Computed values

Calculations on CuBa2 (space group I4/mmm, No. 139) with HISS (remark: without LO-TO splitting) yield a highest-frequency Γ mode without LO–TO splitting of 94 cm⁻¹. Calculations on SnCd3Te4 (space group I-42m, No. 121) with PBEsol (remark: without LO-TO splitting) yield a highest-frequency Γ mode without LO–TO splitting of 145 cm⁻¹. With PET-OMAD-S (machine-learned potential), we obtain for wolframite TaInO4 (space group P2/c, No. 13) (remark: without LO-TO splitting) a highest-frequency Γ mode without LO–TO splitting of 796 cm⁻¹. In the lab, it shows a highest zone-centre phonon of 829 cm⁻¹ (powder, Raman scattering). Calculations on LaKSe2 (space group P6_3/mmc, No. 194) with r2SCAN (remark: without LO-TO splitting) yield a highest-frequency Γ mode without LO–TO splitting of 193 cm⁻¹. With PBEsol, we obtain for Zn2PN3 (space group Cmc2_1, No. 36) (remark: without LO-TO splitting) a highest-frequency Γ mode without LO–TO splitting of 972 cm⁻¹. Calculations on TiCu3LiS4 (space group P-43m, No. 215) with HISS (remark: without LO-TO splitting) yield a highest-frequency Γ mode without LO–TO splitting of 452 cm⁻¹. With r2SCAN, we obtain for ordered Ga0.8Al0.2N (space group I-4m2, No. 119) (on the lattice of In4AlN5) (remark: without LO-TO splitting) a highest-frequency Γ mode without LO–TO splitting of 581 cm⁻¹. Calculations on Cd3MgS2Se2 (space group Fmm2, No. 42) with r2SCAN (remark: without LO-TO splitting) yield a highest-frequency Γ mode without LO–TO splitting of 326 cm⁻¹. Calculations on Al2IClBr4 (space group P1, No. 1) with HSE06+D3(BJ) (remark: without LO-TO splitting) yield a highest-frequency Γ mode without LO–TO splitting of 392 cm⁻¹. With r2SCAN, we obtain for Lu2BiSbO6 (space group R3) (+1% biaxial strain in the (0001) plane) (remark: doubtful; without LO-TO splitting) a highest-frequency Γ mode without LO–TO splitting of 696 cm⁻¹. Calculations on Li2O (space group Fm-3m, No. 225) (+2.4% biaxial strain in the (110) plane, other dimensions held) with r2SCAN (remark: without LO-TO splitting) yield a highest-frequency Γ mode without LO–TO splitting of 528 cm⁻¹. Measurements on unstrained Li2O (antifluorite, Fm-3m) find a highest zone-centre phonon of 520 cm⁻¹ (powder, Raman spectroscopy). Calculations on Cu2SrBaP2 (space group P-3m1, No. 164) with HSE06 (remark: without LO-TO splitting) yield a highest-frequency Γ mode without LO–TO splitting of 243 cm⁻¹.